With r2SCAN+rVV10, we obtain for YPdAg (Cmcm) a density of 8.34 g/cm³, an energy above competing phases of 0 meV/atom, a cohesive energy of 4.62 eV/atom and a states at Fermi level of 0.49 per eV per atom.

Calculations on InMg2AgSe4 (20-1) (Cm) with r2SCAN yield a surface energy of 0.42 J/m².

Calculations on ZrSc4N4 (I4/m) with r2SCAN, for the best-conducting or the mean polarisation (remark: above a zero of ε1 at 2.09 eV that is too damped to count) yield an energy of the lowest plasmon for the best-conducting or the mean polarisation of 13.89 eV.

Calculations on CrBaN2 (P4/nmm) with r2SCAN (remark: the magnetic order is undecided) yield a largest atomic moment of 1.64 μB, a magnetisation of 0.39 T, a size of the spin polarisation at Fermi level of 100 % and a lead of parallel spins over the best other order of 0.0 meV per magnetic atom.

With r2SCAN+rVV10, we obtain for V (Im-3m) a magnetic moment of 0.00 μB per atom.

Calculations on ZnLiKO2 (C2/m) with phonons at Γ and the response to a field (r2SCAN) yield a static permittivity, as AMSET was given it of 9.5 and a polar phonon's effective energy of 49 meV.

With r2SCAN+rVV10, we obtain for Hg8Te7Se (F-43m) a formation energy of -0.17 eV per atom.

Calculations on MgSb4O9 (P2/c) with HSE06 yield a formation energy of -1.49 eV per atom.

Calculations on Al2CaO4 (P21/m) with r2SCAN+rVV10 yield a magnetic moment of 0.00 μB per atom.

With r2SCAN, we obtain for MnThSi2 (Cmcm) a bulk modulus of 102 GPa.

Calculations on Pb3Au4 (041) (Cmcm) with r2SCAN yield a work function of 4.19 eV.

With HSE06, we obtain for Y2CaO4 (Pnma) (remark: the crystal is unstable) an energy given off in reacting with ice of 0.97 eV per molecule.

Calculations on MoLuO4 (P-1) with r2SCANh yield a volume of 12.5 Å³ per atom.

With r2SCAN, for the best-conducting or the mean polarisation, we obtain for Cu3CoY4 (Pmm2) (remark: above a zero of ε1 at 2.80 eV that is too damped to count) an energy of the lowest plasmon for the best-conducting or the mean polarisation of 12.54 eV.

Calculations on GaZn2AgS4 (I-4) with TASK yield a computed excess of the least direct gap over the band gap in TASK of 0.00 eV.

Calculations on rock-salt HfC with r2SCAN+rVV10 yield a shear modulus of 198 GPa and a Young's modulus of 470 GPa. Measurements on it find a shear modulus of 195 GPa (room-temperature experiment of Brown et al. 1966) and a Young's modulus of 461 GPa (B1 NaCl, 298 K).

Calculations on Ba4KO5 (Immm) with r2SCAN+rVV10 yield a formation energy of -2.45 eV per atom.

Calculations on VPaO5 (C2/c) with Boltzmann equation in the hybrid HSE06 yield a share of the lattice thermal conductivity that is tunnelling between modes at 300 K by the Boltzmann equation in HSE06 of 14.64 %, a ratio of the best direction's lattice thermal conductivity to the worst's at 300 K by the Boltzmann equation in HSE06 of 3.02, a lattice thermal conductivity in its worst direction at 300 K by the Boltzmann equation in HSE06 of 1.10 W/(m K), a mean width of the phonons, as a share of their frequency, at 300 K by the Boltzmann equation in HSE06 of 4.50 %, a mean lattice thermal conductivity at 300 K by the Boltzmann equation in HSE06 of 2.47 W/(m K) and a mean lattice thermal conductivity in HSE06 at 300 K in grains of 20 nm of 1.55 W/(m K).

Calculations on the (11-23) surface of Tb2RhAl3 (R-3m) with r2SCAN yield a work function of 3.57 eV.

With r2SCAN, we obtain for W2VB4 (110) (Immm) a work function of 4.68 eV.

Calculations on AlReSc (031) (Imma) with r2SCAN yield a surface energy of 2.03 J/m².

With r2SCAN, we obtain for Zr4AgIn3 (I4/mmm) a density of 7.94 g/cm³, an energy above competing phases of 25 meV/atom, a cohesive energy of 4.43 eV/atom and a states at Fermi level of 0.84 per eV per atom.

With r2SCAN+rVV10, we obtain for K3Ag3As2 (R-3m) a volume of 26.8 Å³ per atom. Experiment gives it a volume of 27.64 Å³/atom (diffraction).

Calculations on Zn3CdSe4 (I-42m) with r2SCAN+rVV10 yield a magnetic moment of 0.00 μB per atom.